First-principles data

willemite (Zn2SiO4), B_Si by r2SCAN, against HSE06's band edges → acceptor ionisation energy (EA − EV) 2.12 eV, energy separation between the deepest defect level and the nearest band edge 2.12 eV, photon energy ħω_max at the maximum of the defect emission band 1.69 eV, classical barrier for nonradiative carrier capture 0.70 eV
Ge2Te3 in P-31m, trigonal, (10-13)-oriented surface by r2SCAN+rVV10 → surface energy 0.26 J m⁻²
HfMn2 in P63/mmc, hexagonal, (0001)-oriented surface by DFT (r2SCAN) → surface energy 2.29 J m⁻²
BaSb2F12 in P-1, triclinic by HSE06+D3 → magnetization M 0.00 Bohr magnetons per atom
Mg5Hf3 in P-6m2, hexagonal, (0001)-oriented surface by r2SCAN+rVV10 → surface energy 0.85 J m⁻²
Bi2Ti4O11 in C2/c, monoclinic by hybrid DFT (HSE06) → mean atomic volume 12.2 Å3/atom; vs experimental value: volume = 12.19 Å³/atom (diffraction)
ScZr in P-6m2, hexagonal by DFT-LDA → dimensionless spin-fluctuation-mediated repulsion μₛ 0.77
La5IrSe4 in I4/mmm, tetragonal by DFT (r2SCAN) → magnetization M 0.00 Bohr magnetons per atom
BaCd11 in I41/amd, tetragonal by DFT (r2SCAN) → rigidity modulus 30 GPa, Young's modulus of elasticity 77 GPa
Mg2TeSe in R3m, rhombohedral, Sb_Te by r2SCAN+rVV10, against HSE06's band edges → donor transition level below the conduction band minimum 2.12 eV, acceptor ionisation energy (EA − EV) 1.28 eV, energy separation between the deepest defect level and the nearest band edge 1.28 eV
ZrNbC2 in R-3m, rhombohedral, (10-14)-oriented surface by RPA, on RPBE's structures → adsorption energy of CO in the random phase approximation -0.09 eV
CaHf27Zr26N54 in P-1, triclinic by DFT (r2SCAN) → magnetization M 0.00 Bohr magnetons per atom
Ca3SnSi2O9 in P21/c, monoclinic, (10-2)-oriented surface by DFT (r2SCAN) → surface energy 0.96 J m⁻²
Cu15TiMo8O32 in P1, triclinic by DFT (r2SCAN) (remark: the magnetic order is undecided) → magnetization M 0.02 Bohr magnetons per atom
ZrTaS4 in P2/m, monoclinic, scheme: MBD-FI, parts: layers by the tool for HSE06 with many-body dispersion → exfoliation energy E_exf at the HSE06 level with no vdW term -2.5 meV/Å²
CdAlSbSe in R3m by the study of doping limits (r2SCAN+rVV10, against HSE06's band edges) → n-type doping limit below the conduction band minimum -0.06 eV, EF − EV at the p-type doping limit 0.18 eV